| Crystal | Symmetry | System | lab value | Theory | Remark | Result |
|---|---|---|---|---|---|---|
| AlCu2InO4 | P-3m1 | - | - | DFT (PBE) | - | theoretical widest gap near the Fermi level 0.605 eV; theoretical gap between filled and empty levels 0.605 eV |
| InAl2N3 | Cm | S_N (site 2 of 6), on 1 of 18 sublattice sites | - | DFT (PBEsol) | - | theoretical widest gap near the Fermi level 1.443 eV; theoretical gap between filled and empty levels 0.000 eV |
| AgAuO | Cmme | neutral Au_Ag, supercell size: 24 atoms | - | DFT (PBEsol) | - | theoretical widest gap near the Fermi level 0.412 eV; theoretical gap between filled and empty levels 0.412 eV |
| MgHgTe2 | R3m | - | - | mBJ | - | theoretical widest gap near the Fermi level 0.906 eV; theoretical gap between filled and empty levels 0.906 eV |
| rock-salt MgSe | Fm-3m | - | MgSe (zinc blende, F-43m): band gap = 4.05 eV (300 K) | LAK | - | theoretical widest gap near the Fermi level 2.634 eV; theoretical gap between filled and empty levels 2.634 eV |
| NaLiAl2O4 | Pc | Zn_Li, on 1 of 4 sublattice sites | - | PBE+D3 | - | theoretical widest gap near the Fermi level 2.935 eV; theoretical gap between filled and empty levels 0.000 eV |
| MgCd2Zn3O6 | Cm | Sn_Cd (site 2 of 2), on 1 of 6 sublattice sites | - | hybrid DFT (HSE06) | doubtful | theoretical widest gap near the Fermi level 1.311 eV |
| antifluorite K2PtCl6 | - | Cs_K, on 1 of 8 sublattice sites | - | DFT (PBEsol) | - | theoretical widest gap near the Fermi level 1.726 eV; theoretical gap between filled and empty levels 1.726 eV |
| monoclinic ZrO2 | P21/c | Nb substituting for Zr, 1 in 8 | undoped ZrO2 (P21/c): band gap = 5.5 eV | DFT (PBE) | - | theoretical widest gap near the Fermi level 3.016 eV; theoretical gap between filled and empty levels 0.174 eV |
| KO | P-62m | N_O (site 1 of 2), on 1 of 18 sublattice sites | - | DFT-LDA | doubtful | theoretical widest gap near the Fermi level 0.785 eV |
| InGaS2 | R3m | neutral V_S (next to 3 In), supercell size: 28 atoms | - | PBE+D3(BJ) | - | theoretical widest gap near the Fermi level 1.135 eV; theoretical gap between filled and empty levels 1.135 eV |
| MgO | - | - | band gap = 7.7 eV (direct, optical) | AM05 | - | theoretical widest gap near the Fermi level 4.837 eV; theoretical gap between filled and empty levels 4.837 eV |
| Mg2Zn3S4Se | R3m | neutral S-on-Se antisite, 40-atom cell | - | vdW-DF2 | - | theoretical widest gap near the Fermi level 2.126 eV; theoretical gap between filled and empty levels 2.126 eV |
| Mo2SSe3 | P3m1 | neutral Se vacancy (site 3 of 3), 24-atom cell | - | PBE0 | - | theoretical widest gap near the Fermi level 1.233 eV; theoretical gap between filled and empty levels 1.233 eV |
| HfGeO4 | I41/a | Nb substituting for Hf, 1 in 4 | - | HSE06@PBE | - | theoretical widest gap near the Fermi level 3.227 eV; theoretical gap between filled and empty levels 2.304 eV; net spin moment of the cell 1 μB; largest spin moment on one atom 0.733 μB |
| Al3AsSb2 | P3m1 | Si substituting for Sb (site 4 of 4), 25% Si | - | DFT (r2SCAN) | - | theoretical widest gap near the Fermi level 0.488 eV; theoretical gap between filled and empty levels 0.000 eV |
| GeSiO4 | Pc | neutral H_i, supercell size: 24 atoms | - | PBE+D3(BJ) | - | theoretical widest gap near the Fermi level 2.355 eV; theoretical gap between filled and empty levels 0.788 eV |
| HT-LiCoO2 | - | neutral V_O, supercell size: 28 atoms | - | r2SCANh | - | theoretical widest gap near the Fermi level 2.483 eV; theoretical gap between filled and empty levels 2.483 eV |
| anti-K2NiF4-type Ca4As2O | - | Sn_As, Sn doping level: 10% | - | DFT (r2SCAN) | - | theoretical widest gap near the Fermi level 0.804 eV; theoretical gap between filled and empty levels 0.125 eV |
| SnSiO4 | Cmmm | in-plane biaxial strain of +1.5%, (001)-oriented, i.e. {001} in the tetragonal setting | - | DFT (PBEsol) | - | theoretical widest gap near the Fermi level 1.837 eV; theoretical gap between filled and empty levels 1.837 eV |
| GeSi2N4 | Cc | neutral V_Si (site 2 of 2), supercell size: 28 atoms | - | DFT (PBE) | - | theoretical widest gap near the Fermi level 2.366 eV; theoretical gap between filled and empty levels 0.000 eV |
| SnTi2O6 | C2 | neutral H_i, supercell size: 36 atoms | - | DFT (PBEsol) | - | theoretical widest gap near the Fermi level 2.274 eV; theoretical gap between filled and empty levels 0.468 eV |
| HfZrO4 | P-4m2 | neutral Hf interstitial, 24-atom cell | - | DFT (r2SCAN) | - | theoretical widest gap near the Fermi level 2.497 eV; theoretical gap between filled and empty levels 1.514 eV |
| perovskite CsCdF3 | - | Rb_Cs, on 1 of 8 sublattice sites | - | HSEsol | - | theoretical widest gap near the Fermi level 5.231 eV; theoretical gap between filled and empty levels 5.231 eV |
| CdZnSnGeO6 | R3 | Al_Sn, on 1 of 4 sublattice sites | - | hybrid DFT (HSE06) | - | theoretical widest gap near the Fermi level 2.959 eV; theoretical gap between filled and empty levels 0.000 eV; net spin moment of the cell 1 μB; largest spin moment on one atom 0.111 μB |
| 2H beta-GaSe | - | Br_Se, doped at 1 in 16, biaxially strained by +2.4% in the (0001) plane | undoped GaSe (P63/mmc): band gap = 2.0 eV | PBE+D3(BJ) | - | theoretical widest gap near the Fermi level 0.283 eV; theoretical gap between filled and empty levels 0.000 eV |
| CsRbMnF6 | F-43m | Fe substituting for Mn, 1 in 4 | - | DFT-LDA | - | theoretical widest gap near the Fermi level 1.323 eV; theoretical gap between filled and empty levels 0.000 eV |
| ZnS | Cmc2_1 | As_S, doped with 6.25% arsenic and biaxially strained by -1% in the (10-10) plane | undoped ZnS (cubic, F-43m): band gap = 3.8 eV (single crystal) | DFT (PBE) | - | theoretical widest gap near the Fermi level 1.614 eV; theoretical gap between filled and empty levels 0.000 eV |
| α-WO3 | P4/ncc | - | WO3 (P21/c): band gap = 2.7 eV (indirect) | DFT-LDA | - | theoretical widest gap near the Fermi level 0.956 eV; theoretical gap between filled and empty levels 0.956 eV |
| Hf2ZrTiO8 | I-42m | neutral V_Hf, supercell size: 24 atoms | - | HSEsol | - | theoretical widest gap near the Fermi level 4.841 eV; theoretical gap between filled and empty levels 4.841 eV |
| Al7Te10 | R32 | neutral Al vacancy (site 1 of 3), 34-atom cell | - | PBE+D3(BJ) | - | theoretical widest gap near the Fermi level 1.224 eV; theoretical gap between filled and empty levels 0.000 eV |
| MgZnO2 | P3m1 | - | Mg0.5Zn0.5O (alloy): band gap = 4.5 eV (film) | HSE06@PBE | - | theoretical widest gap near the Fermi level 3.588 eV; theoretical gap between filled and empty levels 3.588 eV |